Calculated properties

crystal, symmetry, method, static dielectric constant, experimental value
Na2O2 (sodium peroxide), P-62m, r2SCAN, 5.3, -
Ba7Ti2Ta4O21, R-3m, r2SCAN, 37.5, -
Co2MnSe4, Fd-3m, r2SCAN and HSE06, 12.3, -
BaCO3 (barium carbonate), R3m, r2SCAN, 7.9, "BaCO3 (witherite, Pnma): static permittivity 8.53 (at 1 MHz)"
BaCu2ZrS4, I222, r2SCAN, 13.4, -
Ba3Bi2O6, P-1, r2SCAN, 18.7, -
Ca3Al2O6 (tricalcium aluminate), I4/mmm, r2SCAN, 15.5, "Ca3Al2O6 (Pa-3): static permittivity 14.5 (ceramic, microwave frequency, sintered at 1425 C)"
NiCO4, P2_1, r2SCAN+U and HSE06, 6.3, -
SrMn2F6, C2/m, r2SCAN+U and HSE06, 7.7, -
SrPdPt2O6, Cmmm, r2SCAN, 13.9, -
HgCdO2, R-3m, r2SCAN, 8.4, -
ThGeO4 (thorium germanate), I4_1/amd, r2SCAN, 13.7, -
Ba2P2S6 (barium hexathiohypodiphosphate), P2_1/c, r2SCAN and r2SCAN+rVV10, 8.5, -
SnP2O6F2, P-3, r2SCAN and r2SCAN+rVV10, 4.8, -
SnS2 (tin(IV) sulfide), Fd-3m, r2SCAN, 12.6, SnS2 (P-3m1): static permittivity 17.8 (in the basal plane)
SrCa3Mn2O8, P4mm, r2SCAN+U and HSE06, 23.4, -
MgHfV2O6, P1, r2SCAN+U and HSE06, 14.6, -
24R-silicon carbide, -, r2SCAN, 9.9, "SiC (wurtzite, P63mc): static permittivity 9.66 (six-layer hexagonal cell)"
K3AsS3 (potassium thioarsenite), P2_13, r2SCAN and r2SCAN+rVV10, 7.8, -
LuV2O6, P-1, r2SCAN+U and HSE06, 17.5, -
Na3MoCl6, P-31c, r2SCAN+U+rVV10 and HSE06, 5.0, -
La2TeF4, R-3m, r2SCAN, 16.0, -
double perovskite La2MgGeO6, -, r2SCAN, 25.8, -
MgZnS2, I-42d, r2SCAN, 7.3, -